Relaxed structures from a DFT study of Ni on Mg's site in MgAl2O4 (Fd-3m)

They can include metastable forms and reference structures, such as a clean host or a free molecule. Learned potentials proposed many of the starting structures, and made any amorphous part.

A periodic cell (Al24Mg11NiO48, charge +2, net moment 4 μB), relaxed in DD-RSH-CAM:
84
Lattice="-8.0847 -4.0424 4.0424 -4.0424 4.0424 8.0847 -4.0424 8.0847 -4.0424" pbc="T T T"
Al -4.029 6.019 -2.025
O -5.918 6.204 -1.94
O -5.922 7.995 -0.158
O -4.143 6.197 -0.144
Al -2.253 2.026 -0.016
O -10.018 3.953 -0.049
Al -8.048 4.051 0.003
Al -6.058 6.079 -0.021
O -4.027 1.901 0.114
O -6.173 4.175 0.104
O -7.966 5.959 0.106
Mg -7.083 1.007 1.016
Mg -7.07 9.091 1.007
Ni -10.975 4.949 1.122
O -2.128 1.917 1.849
O -3.932 0.122 1.893
O -10.204 1.887 1.92
O -7.969 4.171 1.899
O -6.162 5.959 1.885
Al -2.042 0.015 1.995
Al -4.088 2.016 2.037
Al -6.059 4.049 2.014
Al -8.039 6.065 2.014
O -5.971 2.138 2.146
O -4.156 3.916 2.117
O -12.179 3.973 2.078
O -10.012 6.125 2.107
O -8.215 7.952 2.124
O -8.186 -0.163 2.177
Mg -5.05 -1.003 3.024
Mg -9.084 3.05 3.037
Mg -5.05 7.072 3.006
O -4.154 2.129 3.922
O -5.941 3.941 3.922
O -8.207 6.168 3.919
O -10 7.951 3.91
O -7.887 -1.96 3.996
O -9.948 -0.185 3.953
Al -6.057 2.05 4.046
Al -4.04 4.026 4.017
Al -8.085 8.064 4.036
Al -8.074 0.109 4.058
Al -12.122 4.056 4.07
O -10.227 4.168 4.149
Al -10.11 6.062 4.083
O -6.192 0.111 4.157
O -7.971 1.937 4.161
O -12.019 5.957 4.152
O -6.164 8.164 4.171
O -7.956 9.972 4.165
Mg -11.117 1.011 5.045
Mg -7.075 5.043 5.053
Mg -11.121 9.091 5.053
O -7.97 0.126 5.938
O -6.178 1.921 5.947
O -12.023 4.167 5.948
O -3.932 4.164 5.939
O -10.241 5.951 5.955
O -7.954 8.165 5.961
Al -6.068 0.038 6.059
Al -8.085 2.043 6.077
Al -10.118 4.042 6.066
Al -12.141 6.072 6.068
O -9.99 2.135 6.163
O -8.209 3.939 6.188
O -5.907 6.144 6.241
O -14.053 6.196 6.203
O -12.27 7.985 6.2
Mg -9.1 -1.005 7.06
Mg -5.045 3.031 7.077
Mg -9.145 7.085 7.059
O -8.204 2.135 7.976
O -10.019 3.91 7.973
O -12.257 6.188 7.981
Al -10.106 2.013 8.054
Al -8.134 4.02 8.086
Al -14.14 6.012 8.093
O -10.224 0.117 8.188
O -12.017 1.9 8.162
O -6.176 4.2 8.18
O -10.247 1.903 10.006
Al -12.126 2.002 9.984
Al -10.117 0.003 10.073
Al -14.135 4.029 10.107

A periodic cell (Al24Mg11NiO48, charge +4, net moment 6 μB), relaxed in HSE06:
84
Lattice="-8.0847 -4.0424 4.0424 -4.0424 4.0424 8.0847 -4.0424 8.0847 -4.0424" pbc="T T T"
Al -4.025 5.998 -2.042
Al -6.071 8.044 -2.03
O -5.919 6.164 -1.929
O -4.117 6.209 -0.159
O -10.036 3.993 -0.054
O -5.923 7.979 -0.141
Al -2.052 2.009 0.003
Al -8.066 4.072 0.012
Al -6.014 6.064 -0.029
O -6.165 4.17 0.129
O -3.971 1.883 0.154
O -7.967 5.97 0.155
Ni -11.213 4.982 0.938
Mg -7.056 9.09 1.003
Mg -7.161 1.101 1.105
O -3.934 0.001 1.899
O -10.209 1.878 1.911
O -2.186 1.892 1.905
O -7.978 4.204 1.923
O -6.073 5.96 1.902
Al -4.065 1.795 2.046
Al -6.097 4.05 2.02
Al -7.886 6.098 2.024
O -8.184 -0.154 2.146
O -5.898 2.179 2.117
O -12.202 3.969 2.075
O -10.284 6.158 2.087
O -8.235 7.928 2.092
O -4.147 4.173 2.165
Mg -9.116 3.059 3.004
Mg -4.992 7.093 3.043
Mg -5.082 -1.058 3.053
O -9.976 -0.154 3.939
O -4.145 2.136 3.882
O -5.937 3.946 3.921
O -8.242 6.149 3.857
O -10.013 7.951 3.887
O -8.155 -1.955 3.968
Al -8.077 0.03 4.041
Al -6.079 2.05 4.041
Al -8.095 8.071 4.038
O -6.177 0.138 4.141
O -7.993 1.931 4.136
Al -4.053 4 4.121
Al -12.12 4.061 4.064
O -10.215 4.173 4.143
O -12.002 5.96 4.146
Al -10.115 6.074 4.116
O -6.181 8.148 4.144
O -7.972 9.969 4.146
Mg -11.012 1.109 4.958
Mg -7.079 5.067 5.039
Mg -11.121 9.081 5.058
O -7.98 0.125 5.944
O -6.18 1.95 5.942
O -7.975 8.148 5.943
Al -6.071 0.097 6.042
Al -8.081 2.058 6.044
Al -10.098 4.069 6.006
O -3.921 4.146 5.972
O -11.996 4.18 5.959
O -10.217 5.971 5.981
Al -12.137 6.076 6.099
Al -6.069 8.045 6.054
Al -14.15 8.055 6.066
O -10.005 2.185 6.231
O -8.196 3.948 6.179
O -5.931 6.143 6.193
O -14.049 6.175 6.213
O -12.263 7.989 6.207
Mg -9.091 -1.057 7.036
Mg -5.042 3.022 7.083
Mg -9.097 7.082 7.103
O -8.237 2.136 7.974
O -9.957 4.185 7.958
O -12.273 6.217 8.007
Al -10.074 1.799 8.065
Al -8.007 3.999 8.064
Al -14.159 6.003 8.1
O -10.222 0.005 8.197
O -11.962 1.884 8.165
O -6.158 4.146 8.2
O -10.211 1.896 9.946
Al -12.116 2.007 10.077

A periodic cell (Al24Mg11NiO48, charge +3, net moment 5 μB), relaxed in HSE06:
84
Lattice="-8.0847 -4.0424 4.0424 -4.0424 4.0424 8.0847 -4.0424 8.0847 -4.0424" pbc="T T T"
Al -4.045 6.007 -2.045
O -5.937 6.181 -1.943
O -4.135 6.199 -0.161
O -10.043 3.958 -0.074
O -5.932 7.982 -0.147
Al -2.079 2.009 0.016
Al -8.039 4.046 0.008
Al -6.033 6.066 -0.025
O -3.951 1.909 0.12
O -6.155 4.163 0.113
O -7.945 5.952 0.122
Mg -7.077 1.011 1.025
Ni -11.17 4.958 0.954
Mg -7.067 9.079 1.001
O -3.944 0.114 1.907
O -10.221 1.883 1.902
O -2.124 1.91 1.909
O -7.975 4.17 1.907
O -6.129 5.968 1.901
Al -2.059 0.002 2.003
Al -4.04 2.032 2.025
Al -6.024 4.055 2.015
Al -7.982 6.058 2.009
O -5.948 2.148 2.134
O -4.12 3.947 2.142
O -12.203 3.962 2.064
O -10.03 5.914 2.09
O -8.257 7.935 2.095
O -8.178 -0.15 2.155
Mg -9.104 3.03 3.014
Mg -5.014 7.067 3.036
Mg -4.972 -0.924 3.132
O -9.958 -0.153 3.938
O -4.145 2.142 3.94
O -5.935 3.972 3.922
O -8.239 6.161 3.889
O -10.03 7.944 3.871
O -8.111 -1.956 3.971
Al -6.061 2.077 4.019
Al -4.039 4.038 4.043
Al -8.086 8.053 4.039
Al -8.065 0.032 4.05
O -7.961 1.926 4.137
Al -12.129 4.055 4.058
O -10.226 4.186 4.118
Al -10.133 6.074 4.118
O -6.178 8.145 4.149
O -7.975 9.961 4.134
O -6.165 0.13 4.204
O -12.023 5.964 4.163
Mg -11.127 0.992 4.988
Mg -7.092 5.056 5.045
Mg -11.141 9.092 5.049
O -12.008 4.157 5.949
O -7.979 8.158 5.941
O -7.939 0.123 5.956
O -6.183 2.011 5.95
Al -8.087 2.074 6.022
O -3.911 4.162 5.956
O -10.231 5.966 5.975
Al -14.153 8.008 6.042
Al -6.057 0.211 6.079
O -9.997 2.141 6.074
Al -10.111 4.069 6.053
Al -12.138 6.059 6.084
Al -6.062 8.062 6.07
O -8.224 3.955 6.175
O -5.946 6.146 6.197
O -14.052 6.158 6.197
O -12.27 7.979 6.203
Mg -9.089 -1.001 7.065
Mg -5.041 3.063 7.094
Mg -9.097 7.068 7.089
Al -10.114 2.013 7.875
O -8.24 2.128 7.967
O -10.022 3.892 7.981
O -12.265 6.188 7.994
Al -8.108 4.045 8.09
Al -14.15 5.985 8.096
O -10.183 0.169 8.223
O -11.947 1.927 8.223
O -6.185 4.158 8.198
Al -12.187 2.011 10.08
O -10.241 1.873 10.26

A periodic cell (Al24Mg11NiO48, charge +2, net moment 4 μB), relaxed in HSE06 with forces of up to 0.11 eV/Å left:
84
Lattice="-8.0847 -4.0424 4.0424 -4.0424 4.0424 8.0847 -4.0424 8.0847 -4.0424" pbc="T T T"
Al -4.022 6.03 -2.03
O -5.915 6.195 -1.93
O -10.036 3.982 -0.057
O -4.132 6.2 -0.142
O -5.926 7.995 -0.135
Al -2.039 1.997 -0.004
Al -8.038 4.057 0.019
Al -6.045 6.078 -0.012
O -3.927 1.896 0.101
O -6.157 4.164 0.098
O -7.96 5.96 0.101
Mg -7.084 1.028 1.013
Ni -11.112 5.059 1.023
Mg -7.068 9.109 1.009
O -3.932 0.104 1.9
O -10.208 1.893 1.913
O -2.134 1.9 1.897
O -7.97 4.164 1.901
O -6.16 5.957 1.893
Al -2.039 0.001 2.011
Al -4.056 2.009 2.007
Al -6.067 4.044 1.997
Al -8.052 6.065 2.004
O -8.18 -0.126 2.143
O -5.958 2.14 2.121
O -4.148 3.935 2.101
O -12.185 3.981 2.084
O -10.041 6.137 2.086
O -8.21 7.959 2.114
Mg -5.05 -0.998 3.04
Mg -9.098 3.047 3.026
Mg -5.05 7.068 3.019
O -9.97 -0.153 3.927
O -4.162 2.138 3.919
O -5.97 3.944 3.918
O -8.217 6.162 3.904
O -10.002 7.958 3.91
O -8.141 -1.983 3.951
Al -8.083 0.027 4.046
Al -6.075 2.024 4.027
Al -4.118 4.047 3.951
Al -8.084 8.063 4.033
Al -12.117 4.054 4.07
Al -10.113 6.061 4.072
O -7.96 9.98 4.15
O -6.19 0.114 4.156
O -7.988 1.913 4.154
O -10.222 4.161 4.16
O -12.02 5.963 4.17
O -6.167 8.168 4.155
Mg -11.106 1.01 5.016
Mg -7.096 5.052 5.052
Mg -11.097 9.096 5.058
O -6.185 1.915 5.945
O -3.868 4.133 5.888
O -7.962 8.167 5.949
O -7.988 0.105 5.953
O -12.019 4.162 5.965
O -10.223 5.959 5.965
Al -6.071 0.022 6.055
Al -8.101 2.021 6.064
Al -10.112 4.047 6.07
Al -12.124 6.062 6.085
Al -14.079 8.104 6.129
Al -6.057 8.065 6.061
O -10.011 2.11 6.192
O -8.209 3.922 6.181
O -5.906 6.127 6.18
O -14.039 6.2 6.21
O -12.236 7.995 6.202
Mg -9.087 -1.053 7.057
Mg -5.062 2.983 7.087
Mg -9.091 7.066 7.079
O -8.218 2.105 7.982
O -10.006 3.943 7.981
O -12.256 6.205 7.993
Al -10.119 2.08 8.091
Al -8.094 4.037 8.081
Al -14.144 6.019 8.102
O -12.013 1.902 8.187
O -6.165 4.14 8.183
O -10.28 0.083 8.261
O -10.215 1.907 9.997
Al -12.102 2.064 10.066
